formula; symmetry; case; theory; remark; result; observed
distrontium copper trioxide (Sr2CuO3); Immm; +2% [001] uniaxial strain; MS1; -; atomic volume 14.9 Å³ per atom; unstrained Sr2CuO3 (Immm): volume 14.54 Å³/atom (diffraction)
NaBTiO4; I-4; -; DFT (r2SCAN); -; E_f -2.78 eV per atom; -
GaAl3N2P2; Pm; +1.5% [001] uniaxial strain; DFT (PBEsol); -; atomic volume 15.0 Å³ per atom; -
Sr2BiSbO6; R-3; -; PBEsol+D3(BJ); -; Γ-point frequency of the computational cell's topmost phonon branch 654.3 cm⁻¹; -
Ga2Al2As2PSb; P2; -; r2SCAN+SOC; -; E_f -0.45 eV per atom; -
CaZr2Ir2; I4/mmm; -; hybrid DFT (HSE06); -; atomic volume 22.3 Å³ per atom; -
Si2Al3; R-3m; -; DFT-LDA; -; E_f 0.15 eV per atom; -
Sr2Ga3Al4Si; P-4m2; -; MACE-MPA-0 (machine-learned potential); -; "Hill shear modulus 20.78 GPa; isotropic Young's modulus in the Voigt–Reuss–Hill (VRH) scheme 54.62 GPa; elastic modulus C11 70.26 GPa; elastic modulus C12 33.74 GPa; elastic modulus C13 39.06 GPa; elastic modulus C33 79.60 GPa"; -
Y2In2Se; R-3m; -; DFT (r2SCAN); -; E_f -1.09 eV per atom; -
B2Ga2Al3Sb7; R3m; -; DFT (PBEsol); -; bulk modulus B0 60 GPa; -
RbAsS2; Cc; (010) plane strained biaxially by +2%, remaining dimensions unchanged; DFT (PBEsol); -; static k value 8.2; -
Cs2Rb2BeAsP; R3m; +0.75% biaxial strain in the (0001) plane; DFT (r2SCAN); -; "lowest zone-center optical phonon frequency (negative if imaginary) 31.45 cm⁻¹; direction-averaged optical dielectric constant 4.343; static refractive index n(0) averaged over directions 2.084"; -
ordered YSb0.2P0.8; Immm; +4.5% [010]/[001] shear strain; DFT (r2SCAN); without LO-TO splitting; highest-frequency Γ mode without LO–TO splitting 307 cm⁻¹; -
SrMgTi2SnO8; Cm; -; rigid-ion Morse (force field); -; atomic volume 13.4 Å³ per atom; -
A15 Mo3Pt; Pm-3n; -; HSE12s; -; electronic density of states near the Fermi level (within about 0.4 eV) 0.794 states/eV per atom; -
H3OCl; R3m; -; HSE06+D3; doubtful: two programs disagree under rVV10; atomic volume 11.6 Å³ per atom; -